Formula; Symmetry; System; Theory; Remark; Result; experiment
F2OSb2Sr2Ti2; I4/mmm, No. 139; (001) biaxial strain, ε = +1.5%; RPBE; -; cell volume per atom 21.2 Å^3/atom; -
ordered Zr0.75Ti0.25Zn2; R3m, No. 160; +2.25% [0001] uniaxial strain; CHGNet 0.3.0 (machine-learned potential); -; cell volume per atom 16.6 Å^3/atom; -
CoMnNi6; C2/m, No. 12; (001) biaxial strain, ε = +1%; r2SCAN; -; theoretical band gap 0.00 eV; -
I3P; R-3, No. 148; 4 GPa; r2SCAN+D3(BJ); -; harmonic average of the effective mass of holes over crystal directions 0.703 m_e; -
ordered Ba0.5Sr0.5HfO3; P4/mmm, No. 123; (001) biaxial strain, ε = -1.5%; rSCAN; -; theoretical direct gap Eg,dir 4.490 eV; -
O2PbPd; Imma, No. 74; under uniaxial strain of +1.5% in the [001] direction, other dimensions fixed; PBE; -; "strain energy per atom 0.774 meV/atom; longitudinal stress in uniaxial tension (+) or compression (−) 1.197 GPa"; -
3C-AlN; -; (111) biaxial strain, ε = -1%; MEAM (force field); -; "strain energy per atom 2.539 meV/atom; avg. in-plane stress (+ = tension) -3.972 GPa"; -
2H-AsGa; -; (10-10) biaxial strain, ε = +1%; PBEsol; -; "length of lattice vector c 6.640 Å; D_calc 5.229 g/cm^3; average nearest-neighbor distance 2.451 Å; minimum distance from Ga to its nearest neighbors 2.451 Å; longest Ga–neighbour distance in the first coordination sphere 2.477 Å; ε⊥ (normal to the (10-10) plane) -0.544 %"; "unstrained AsGa (F-43m): density = 5.3161 g/cm³ (298 K, given as specific gravity); unstrained AsGa (P63mc): a = 3.989, c = 6.564 Å (powder)"
GeN2Zn; R3m, No. 160; (0001) biaxial strain, ε = -1.6%; PET-OMAD-S (machine-learned potential); -; "strain energy per atom 6.685 meV/atom; avg. in-plane stress (+ = tension) -5.910 GPa"; -
CuPt-ordered In0.5Ga0.5Sb; R3m, No. 160; -; r2SCAN+D4; doubtful: it includes the strain energy of another functional's geometry; total energy with respect to the C222 structure -202.9 meV/atom; -
ordered ZnS0.4Se0.4Te0.2; R3m, No. 160; -; Stillinger-Weber (force field); -; bulk modulus K 88 GPa; -
BaCdFP; P4/nmm, No. 129; -; RPBE; -; cell volume per atom 24.1 Å^3/atom; -
Cl3Cr; -; two-dimensional structure, strained +2% along both in-plane axes; MACE-MPA-0 (machine-learned potential); without LO-TO splitting; highest optical phonon frequency at Γ 340 cm⁻¹; -
SnSi3C4; P3m1; +2% biaxial strain in the (0001) plane; HSE06@PBE; -; theoretical band gap 2.08 eV; -
CaInP2Rb; P-4m2, No. 115; (001) biaxial strain, ε = -2.4%; HSE06@PBE; -; theoretical band gap 1.68 eV; -
Al5GaP6; Cm, No. 8; -1.6% [010] uniaxial strain; PBEsol; -; theoretical direct gap Eg,dir 1.531 eV; -
AgAlGd; P21/m, No. 11; -; PBE+U; -; largest local magnetic moment (spin contribution) 6.980 μ_B; -
CdSeTe5Zn5; P3m1, No. 156; -; PBEsol; -; harmonic average of the effective mass of holes over crystal directions 0.242 m_e; -
CoMoNbRu; Pmmm, No. 47; -; PBE; -; "N(E) within ~0.2 eV of EF 1.100 states/eV per atom; average band velocity magnitude at EF 4.296 10⁵ m/s"; -
AlAs2In5P4; Cm, No. 8; (001) biaxial strain, ε = +1%; PBEsol; -; "lattice parameter a 21.84 Å; cell length b 4.197 Å; length of lattice vector c 7.161 Å; D_calc 4.703 g/cm^3; average nearest-neighbor distance 2.512 Å; minimum distance from As to its nearest neighbors 2.484 Å"; -
Cs2I9RbSn3; P-3m1, No. 164; -; PBE; -; theoretical band gap 0.46 eV; -
cubic AgCl6Rb2Sb; -; -; r2SCAN; -; "lattice parameter a 10.61 Å; D_calc 3.410 g/cm^3; average nearest-neighbor distance 2.863 Å"; -
ordered Mg0.5Zn0.5SnO3; R3, No. 146; -; PBEsol; -; theoretical direct gap Eg,dir 2.086 eV; -
BiO4Se2Y3; Amm2, No. 38; +1% (010) biaxial strain, out-of-plane dimension fixed; revPBE; doubtful: the k-points may have missed a band edge, or a crossing of bands; harmonic average of the effective mass of holes over crystal directions 0.725 m_e; -
ReSSe; P63mc; -; PBE+D3(BJ); -; bulk modulus K 56 GPa; -
AlMo2Re2Zn; Cm, No. 8; (100) biaxial strain, ε = +1.2%; PET-OMAD-S (machine-learned potential); -; cell volume per atom 14.6 Å^3/atom; -
β-quartz O2Si; -; [0001], [11-20] shear strain component = +2.4%; PBEsol; -; theoretical direct gap Eg,dir 5.704 eV; unstrained O2Si (P42/mnm): optical gap = 8.75 eV (single crystal, 290 K, optical absorption threshold)
O9TeW2; Cmmm, No. 65; -; r2SCAN; -; ΔEf -1.81 eV/atom; -
CaO9Ru3Sr2; P4/mmm, No. 123; -; r2SCAN; -; "lattice parameter a 3.927 Å; length of lattice vector c 11.74 Å; D_calc 6.077 g/cm^3; average nearest-neighbor distance 2.117 Å"; -
gamma-InSe; R3m; -; PBE+D3(BJ); -; "lattice parameter a 4.038 Å; length of lattice vector c 24.92 Å; D_calc 5.488 g/cm^3; average nearest-neighbor distance 2.662 Å"; a = 4.005, c = 24.96 Å (rhombohedral, X-ray diffraction), density = 5.59 g/cm³ (rhombohedral)
ordered Ge0.5Si2.5N4; Pm, No. 6; (001) biaxial strain, ε = +0.8%; PBEsol; -; "strain energy per atom 1.900 meV/atom; avg. in-plane stress (+ = tension) 3.504 GPa"; -
L12 Al3Li; -; +0.75% [111] uniaxial strain; LDA; -; softest optical mode frequency at q = 0 (negative if unstable) 215.4 cm⁻¹; -